Computed values

According to HSE06@PBE, a neutral tellurium antisite on the selenium site (site 2 of 2) in trigonal Zn3SeTe2 (P3m1, #156) (calculated in a cell of 36 atoms) has a theoretical maximum gap around the Fermi energy of 1.583 eV and a theoretical energy gap between occupied and unoccupied states of 1.583 eV. According to PBE+D3, the (010) surface of orthorhombic Al3AsSb2 (Imm2, #44) (12.7 Å thin film) has a conduction band minimum below the vacuum level of 4.11 eV. According to DFT (PBEsol), an arsenic substitutional on germanium (site 3 of 3) in a sheet of GeP (1 of 18 replaced) has a conduction band minimum below the vacuum level of 4.28 eV. According to PBEsol+D3(BJ), monoclinic In3GaSe3S (Pm, #6) (remark: doubtful: it includes the strain energy of another functional's geometry) has an E_form of -0.48 eV/atom. At the PET-MAD-S 1.6 (machine-learned potential) level, a neutral W vacancy in WB4 (Immm) (under +1.5% of biaxial strain in the (001) plane, 40-atom cell, W-rich) shows an E_form of 4.67 eV. At the SCAN level, a neutral cobalt antisite on the silicon site (next to 4 Ni) in orthorhombic CoNi3Si8 (cobalt nickel silicide) (Pmmm, #47) (calculated in a cell of 24 atoms) shows a mean density of states in a window of roughly ±0.4 eV centred on EF of 0.365 states/eV per atom. At the DFT (PBEsol) level, the (101) surface of tetragonal VSb2 (vanadium antimonide) (I4/mcm, #140) (4.2 Å thin film) shows a mean nearest-neighbour distance of 2.526 Å, a slab thickness between the outermost nuclei of 2.844 Å and a shortest interatomic distance of 2.167 Å. At the hybrid DFT (HSE06) level, the (001) surface of B1 PbTe (16.1 Å thin film) shows a theoretical Eg of 1.18 eV. Experimentally, bulk PbTe (rock salt, Fm-3m) has a band gap of 0.31 eV (300 K). According to DFT (PBE), a (110)-oriented film of HfC (hafnium carbide) (~14 Å thick, outermost Hf replaced by Ta) has a work function φ of 4.42 eV. According to PBEsol+D3(BJ), Cd substituting for Ag in SrAgAs (P63/mmc) (25% Cd) has a theoretical energy gap between occupied and unoccupied states of 0.000 eV. According to DFT (PBEsol), the (0001) surface of rhombohedral intermetallic Fe3Ni2 (R-3m, #166) (12.1 Å thin film) has a specific surface energy of 2.60 J/m2. According to DFT (PBE), a neutral nitrogen vacancy in cubic Fe8CN (Fm-3m, #225) (calculated in a cell of 40 atoms) has a mean density of states in a window of roughly ±0.4 eV centred on EF of 1.068 states/eV per atom, a spin polarization around the Fermi energy of -41.78 %, a net spin magnetisation per cell of 72.87 μ_B and a largest on-site spin moment of 3.011 μ_B. According to r2SCAN+rVV10, BN (P-6m2) has a cell length a of 2.500 Å and a c-axis length of 6.507 Å. In the lab, it shows a = 2.504, c = 6.661 Å (α, hexagonal). According to DFT (PBEsol), MgS2 (R-3m) has a volume of 20.3 Å³/atom. At the PBE+rVV10L level, an indium substitutional on germanium (site 2 of 2) in rhombohedral Ge2Si3C3Sn2 (R3m, #160) (with 12.5% indium) shows a mean density of states in a window of roughly ±0.4 eV centred on EF of 0.120 states/eV per atom. According to DFT (PBE), a neutral S vacancy in wurtzite CdS (P63mc) (36-atom cell) has a theoretical maximum gap around the Fermi energy of 1.498 eV and a theoretical energy gap between occupied and unoccupied states of 1.498 eV. In the lab, undoped CdS (P63mc) shows a band gap of 2.5 eV. At the DFT (r2SCAN) level, orthorhombic intermetallic FePt3 (Pmmm, #47) shows a mean density of states in a window of roughly ±0.4 eV centred on EF of 0.816 states/eV per atom, a spin polarization around the Fermi energy of -18.29 % and a largest on-site spin moment of 3.450 μ_B. Experiment gives FePt3 (Cu3Au type, Pm-3m) an ordered moment of 3.3 μB (for Fe, atomically ordered, neutron diffraction). At the HSE06@PBE level, the (11-20) surface of CuPt-ordered GaAlAs2 (R3m) (6.0 Å film) shows an ionisation energy of 5.54 eV. According to DFT (r2SCAN), the (110) surface of tetragonal Na3Cl2Br (I4/mmm, #139) (8.6 Å thin film) has a mean nearest-neighbour distance of 2.787 Å, a slab thickness between the outermost nuclei of 6.116 Å and a shortest interatomic distance of 2.737 Å. According to PET-OMat-S (machine-learned potential), NaLiY2S4 (C2/m) has a shear modulus (VRH average) of 27.86 GPa, an aggregate Young's modulus Y (VRH) of 69.42 GPa and a Poisson's ratio (Hill) of 0.246. At the MS2 level, Hf4CN3 (Pm-3m) shows a mean density of states in a window of roughly ±0.4 eV centred on EF of 0.245 states/eV per atom. At the PET-OMAD-S (machine-learned potential) level, Pb substituting for Sb (site 1 of 2) in Sb4Se3Te3 (P-1) (1 in 12) (remark: doubtful: it includes the strain energy of another functional's geometry) shows an energy of substitution of -0.48 eV. According to DFT (PBE), the neutral nickel self-interstitial in hexagonal intermetallic BaFeNiAl9 (P-6m2, #187) (calculated in a cell of 24 atoms) has a mean density of states in a window of roughly ±0.4 eV centred on EF of 0.306 states/eV per atom. At the DFT (PBE) level, orthorhombic HfTa3Si4 (hafnium tantalum silicide) (Pmm2, #25) shows a mean density of states in a window of roughly ±0.4 eV centred on EF of 0.481 states/eV per atom. At the DFT (PBEsol) level, the (11-20) surface of 1H-CaAlSi (P-6m2, #187) (10.5 Å thin film) shows a work function φ of 4.16 eV. At the LAK level, a neutral gallium vacancy (site 1 of 2) in monoclinic CaGa4O7 (calcium gallium oxide) (C2/c, #15) (calculated in a cell of 24 atoms) shows a net spin magnetisation per cell of 3 μ_B and a largest on-site spin moment of 0.738 μ_B. According to r2SCAN+rVV10, the (11-20) surface of rhombohedral Bi (R-3m, #166) (6.9 Å thin film) (remark: doubtful: it includes the strain energy of another functional's geometry) has a specific surface energy of 0.55 J/m2. Measurements on Bi (phase not stated) find a mean surface energy of 0.55 J/m² (523 K). According to PET-OMat-S (machine-learned potential), monoclinic intermetallic Pt2Al9 (P21/c, #14) has an E_form of -0.48 eV/atom. At the HSEsol level, tetragonal PaBr4 (protactinium bromide) (I41/amd, #141) shows a largest on-site spin moment of 0.940 μ_B. According to DFT (r2SCAN), an antimony substitutional on silicon in monoclinic ordered Pt2Ge0.5Si0.5 (C2/m, #12) (1 of 4 replaced) (remark: doubtful: it includes the strain energy of another functional's geometry) has an energy of substitution of 1.78 eV. According to DFT (PBEsol), Cs3RbBr2I2 (R-3m) has a cell length a of 5.161 Å, a c-axis length of 51.06 Å, a mass density of 3.797 g/cm³, a mean nearest-neighbour distance of 3.629 Å and an average distance d_avg from Rb to the 6 nearest atoms of 3.491 Å. At the PBE+D3(BJ) level, a neutral sulfur antisite on the tungsten site (site 2 of 3) in trigonal W3MoS2Se6 (P3m1, #156) (calculated in a cell of 36 atoms) shows an average outward displacement of the defect's nearest neighbors of 0.063 Å and a largest displacement of a host atom of 0.134 Å.